First-principles data

- the aqueous cleavage of the Ge-Ge bond of Ge(GeH3)2F-GeH3 (a cluster model of germanium) by HF2⁻, 3 further explicit waters, etchant at 1 mol/L, an alternative to the lowest path found, direct path with no adduct: PBE0-D3(BJ)/SMD//B3LYP-D4 (remark: this method missed its lab check; ωB97M-V's barriers for Ge and SiGe are far above those from measured etch rates) ΔG‡ at 25 °C (maximum rise in G from the reactants or any prior minimum) 145.3 kJ mol⁻¹
- surface decomposition of AlH2Br* to AlH2* + Br* on the Al termination of Al3Ta(110): harmonic transition-state theory on r2SCAN+rVV10//rev-vdW-DF2 (remark: the same calculation in rev-vdW-DF2 missed its lab check on barriers) decadic logarithm of the forward rate coefficient in s⁻¹ at 200 °C 5.6, decadic logarithm of the forward rate coefficient in s⁻¹ at 300 °C 6.9, decadic logarithm of the forward rate coefficient in s⁻¹ at 400 °C 7.8, log10 of the backward rate constant in site⁻¹ s⁻¹ at 300 °C and unit coverages 11.1, log10 γ at 300 °C, γ = reaction probability per gas-surface collision 0.0
- CH3C(C)C(CH2)CH2 on Ru(10-15): RPBE//rev-vdW-DF2 (remark: the same calculation in rev-vdW-DF2 missed its lab check) formation energy ΔEf with respect to gaseous CH4 and H2 5.89 eV
- amorphous HfO2 with 6.7×10¹⁴ OH/cm², reaction [C2H3O2]* + Hf(NEtMe)4 → NEtMe* + [C2H3O2]Hf(NEtMe)3* (Hf(NEtMe)4 = tetrakis(ethylmethylamido)hafnium) at a full inhibitor layer of acetic acid (bound by AcOH + OH* → C2H3O2* + H2O; 6.7 per nm²), less one molecule per cell,, 1.19 nm² cell: optB88-vdW//r2SCAN+rVV10 (remark: not checked against measurements; one patch of a glass that a learned potential made) energy change of reaction from isolated reactants to adsorbed products 0.31 eV
- cation-deficient wurtzite AlN with 2.08% of cation sites vacant to compensate O on 6.25% of anion sites, (0001) film at -2% biaxial strain, Al47N45O3 cell: DFT-r2SCAN (remark: the same calculation in r2SCAN+rVV10 missed its lab check) ε∞,⊥ 4.03, electronic contribution-only relative permittivity ε∞,33, 3 ∥ c 4.25
- RhI2* → RhI* + I* on Al/Rh-terminated RhAl(110): r2SCAN+rVV10//rev-vdW-DF2 (remark: this method puts whole depositions too far uphill) reaction energy relative to isolated adsorbed species, without coadsorbate interactions 0.28 eV
- amorphous HfO2/amorphous InGaZnO4 heterostructure, In atom (bonded to 5 O at 2.09 to 2.21 Å; 2.5 Å from the defect's centre; 3.7 Å into the amorphous InGaZnO4 from the interface) at interstitial H (charge +1; 5.8 Å into the amorphous InGaZnO4 from the interface) in a stack: HSE06 ΔSCF (remark: atoms' shifts narrowly missed their lab check; one small model of the interface; includes a wider rearrangement of the stack) In 3d CLS vs. mean BE inside defect-free a-InGaZnO4 0.41 eV
- gas-phase reaction ReO3Me + HF → ReO3F + CH4: transition-state theory on r2SCAN-D4//PBE0-D3(BJ) (remark: not checked against measurements; the barrier from the reactants' complex may be much higher) log10(k′/s⁻¹), with k′ the pseudo-first-order rate constant at 100 Pa co-reactant and 200 °C -9.1, log10(k′/s⁻¹), with k′ the pseudo-first-order rate constant at 100 Pa co-reactant and 300 °C -7.1, log10(k′/s⁻¹), with k′ the pseudo-first-order rate constant at 100 Pa co-reactant and 400 °C -5.6
- gaseous SnMeI, name: iodo(methyl)tin: ωB97M-V without VV10//ωB97X-D3(BJ) (remark: not checked against measurements) mean static electronic polarisability 14.2 Å³
- amorphous In-Ga mixed oxide with a molar In-to-Ga ratio of 1:1, In atom (bonded to 5 O; 3.76 Å from the defect) at an O vacancy (charge +2; the missing O was bonded to 1 In and 2 Ga; nearest metals Ga at 1.9 Å, In at 2.5 Å, Ga at 2.7 Å, In at 3.4 Å and Ga at 3.5 Å): HSE06 on r2SCAN geometries (remark: such values missed their lab check, which had only other elements; a learned potential made the glass; includes a lasting rearrangement of the glass; the sign means little, as η is near 1) C_Q (e²qQ/h) of ¹¹⁵In -201 MHz
- β-Si3N4(0001) with 6.0 NH2/nm² and 6.0 NH/nm², band of the wag of NH2 bonded to Mo (mixed with the Mo-N stretch of NH2 bonded to Mo; one mode per cell) at the reacting site after the step N-MoCl4* + NH3 → N-MoCl3(NH2)* + HCl (earlier: MoCl5 binds at N-H and loses Cl as HCl; one surface proton had also moved), 1.5 nm² cell: DFT-PBEsol (remark: not checked against measurements; the product may have lower forms; less sure, as it couples to atoms that were held) out-of-plane IR intensity per cell 8.7 km/mol
- amorphous SiO2 with 4.1×10¹⁴ OH/cm², trimethylaluminium adsorbed on a full inhibitor layer of (dimethylamino)trimethylsilane (bound by SiMe3(NMe2) + H* → SiC3H9* + C2H7N; 2.8 per nm²), less one molecule per cell,, 1.45 nm² cell: transition-state theory on optB88-vdW//r2SCAN+rVV10 (remark: not checked against measurements; one patch of a glass that a learned potential made; the slab has a lower form; with estimated vibrations) Arrhenius activation energy for molecular desorption (250 °C) 0.94 eV, log10 of the first-order rate constant for molecular desorption in s⁻¹ at 150 °C 7.9, log10 of the first-order rate constant for molecular desorption in s⁻¹ at 250 °C 10.1, log10 of the first-order rate constant for molecular desorption in s⁻¹ at 350 °C 11.5
- amorphous In-Ga-Zn oxide (In:Ga:Zn = 2:1:3), O atom (bonded to 3 In; to 4 In without the defect; 3.48 Å from the defect) at interstitial H (charge +1; as a hydroxyl; nearest metals Zn at 2.4 Å, Zn at 2.4 Å, In at 2.7 Å, In at 2.8 Å and In at 2.8 Å): HSE06 on r2SCAN geometries (remark: such values missed their lab check; a learned potential made the glass) nuclear quadrupole coupling constant C_Q of ¹⁷O 4.40 MHz
- OH-covered Cu2O(100) (5.6 bridging OH per nm²), a model for native Cu oxide, (2,4-dimethylpentadienyl)(ethylcyclopentadienyl)ruthenium adsorbed, 1.43 nm² cell, gas at 10 Pa: transition-state theory on HSE06-D3(BJ)//r2SCAN+rVV10 (remark: not checked against measurements; crowded by its periodic images) log10(equilibrium coverage) of the molecularly adsorbed species at 250 °C, as a fraction of sites and with reactions neglected -2.6
- gaseous Ru(OAc)3⁻, anion of: tris(acetato)ruthenium: ωB97M-V//ωB97X-D3(BJ) spin degeneracy of the electronic ground state 1
- zircon-type ZrSiO4, vacant Zr site, charge -3, spin 1/2, about Cs symmetry, nucleus: Zr with 8 O at 1.97 to 2.38 Å, 2.37 Å from the atom with the most spin: r2SCAN on HSE06 geometries (remark: this charge is never the stable one; the state is in doubt; the isotropic part is numerically unsure by about 3 MHz; the isotropic part lacks core polarization; in a test radical the isotropic part was over 25% off the all-electron value) ⁹¹Zr isotropic hyperfine coupling constant 7.28 MHz
- gas-phase reaction NiI2 + SiH4 → NiHI + SiH3I: transition-state theory on PBE0-D3(BJ) (remark: not checked against measurements; the saddle lies below the separated products; oxidative addition wasn't searched) log10(k′/s⁻¹), with k′ the pseudo-first-order rate constant at 100 Pa co-reactant and 200 °C -2.1, log10(k′/s⁻¹), with k′ the pseudo-first-order rate constant at 100 Pa co-reactant and 300 °C -0.9, log10(k′/s⁻¹), with k′ the pseudo-first-order rate constant at 100 Pa co-reactant and 400 °C -0.1
- C15 TaV2, r2SCAN structure: r2SCAN + SOC ρλ at constant λ 10.7 ×10⁻¹⁶ Ω m²
- low-density a-InGaZnO4 (ρ = 5.53 g/cm³), Zn atom (bonded to 4 O; 2.86 Å from the defect) at interstitial H (charge -1; as H on metal; nearest metals Zn at 1.6 Å, Zn at 1.7 Å, Zn at 2.5 Å, Zn at 2.9 Å and Zn at 3.1 Å): LAK on r2SCAN geometries (remark: such values missed their lab check; a learned potential made the glass; usually not the lowest form at this charge; includes a lasting rearrangement of the glass) zinc-67 quadrupolar coupling C_Q 20.3 MHz
- Al [Fm-3m], step along [010] on the (100) surface, unreconstructed, one layer high, from the vicinal (501) surface with terraces 10.0 Å wide: DFT-PBEsol reduction in step energy per period due to relaxation 53 meV, total coordination deficit per step period relative to the terraces (r_cut = 3.41 Å) 2, step-edge repeat length 4.02 Å, height of the surface step 2.01 Å
- bare Si(111), with adatoms and rest atoms (2×2), removal of one surface atom as Si(g), 1.53 nm² cell: HSE06//r2SCAN+rVV10 (remark: not checked against measurements; an upper bound) ΔE_removal at the most favorable site found, with any ligands drawn from the surface 5.11 eV
- otherwise adsorbate-free Ge(001)-(2×1), reaction SiH2Cl* → SiH2* + Cl* (decomposition of an adsorbed fragment; the group's Cl moves to a surface Ge atom that is three or more bonds from its site, and its Si atom bonds to a surface Ge atom that is two bonds from its site) at the two atoms of one dimer (Ge-SiH2Cl and Ge-Cl), 2.56 nm² cell: transition-state theory on rev-vdW-DF2//r2SCAN+rVV10 (remark: r2SCAN+rVV10 missed its lab check on barriers; a higher saddle may lie on the way; a state with two lone dangling bonds may have a lower, spin-polarized form; other bonds change too) lg(k/s⁻¹) at 300 °C 2.4, lg(k/s⁻¹) at 400 °C 3.9, lg(k/s⁻¹) at 500 °C 5.0
- rock salt ZrC: RPBE unit cell dimension a 4.733 Å [measured: a = 4.7 Å]
- gas-phase ion-pair formation e⁻ + CF2=CFCH=CH2 → CH2CHCCF2⁺ + F⁻ + e⁻, parent molecule: 1,1,2-trifluoro-1,3-butadiene: CCSD(T)//ωB97X-D3(BJ) (remark: not checked against measurements) thermochemical threshold at 0 K 10.13 eV
- LuSn2 [Cmcm], axes c < a < b: DFT-r2SCAN unit cell dimension a 4.334 Å, b lattice parameter 16.169 Å, cell length c 4.283 Å
- bare TiN(100), reaction H2 → H* + H* (with one H going to the surface's N), 1.16 nm² cell: r2SCAN+rVV10 (remark: not checked against measurements) energy change of reaction from isolated reactants to adsorbed products 0.59 eV
- wurtzite GaN with 16.7% In on the cation sublattice, (0001) film at +1% biaxial strain, one quasi-random Ga40In8N48 cell, single domain: DFT-PBEsol (remark: not checked against measurements) stiffness coefficient C11 299 GPa, stiffness coefficient C12 110 GPa, stiffness coefficient C13 89 GPa, stiffness coefficient C33 325 GPa, stiffness coefficient C44 83 GPa
- Na2CdSn [P63/mmc], r2SCAN structure: r2SCAN + Boltzmann transport with a constant relaxation time (remark: this method missed its lab check on Hall coefficients for a constant mean free path; its Fermi surface is small, so slight doping could change this greatly; so anisotropic that a polycrystal's value can lie far from the mean) low-field ordinary Hall constant at 295 K for a field applied along the a direction (positive if hole-like) -389 ×10⁻¹⁰ m³/C, ordinary Hall coefficient R0 in the low-field limit (T = 295 K, H ∥ c, negative for electrons) 645 ×10⁻¹⁰ m³/C, ordinary Hall effect (OHE) coefficient averaged over orientations at 295 K (weak field, negative for electrons) -44.2 ×10⁻¹⁰ m³/C
- CO/Si0.5Ge0.5(100)-p(2×2), bare surface, buckled dimers, coverage 0.82 per nm², intact: r2SCAN+rVV10 (remark: this method missed its lab check; one random arrangement of the alloy) adsorption energy, defined as E(adsorbate/surface) − E(surface) − E(free adsorbate) -1.13 eV
- polar orthorhombic (Pca21) ZrO2 with Ti on 6.25% of the cation sites, (111) film at +3% biaxial strain, one quasi-random Zr30Ti2O64 cell, uniform polarization reversal with oxygen crossing the cation planes, through Pbcm: HSE06 on r2SCAN+rVV10 geometries (remark: the polar phase is strongly distorted) computed VBM–CBM gap (at the transition state) 4.6 eV
- the second transition state in the aqueous cleavage of the Si-Si bond of Si(SiH3)2(OH)-SiH3 (a cluster model of silicon) by water, 6 further explicit waters, in pure water, associative path; at this point: Si-Si breaks and H transfer: B3LYP-D4/C-PCM silicon–silicon separation along the bond to the leaving group 2.903 Å, magnitude of the imaginary vibrational frequency 545 cm-1
- gaseous Ga(NMe2), name: (dimethylamido)gallium: B2GP-PLYP-D3(BJ)//ωB97X-D3(BJ) (remark: not checked against measurements) ionization energy (adiabatic) 7.43 eV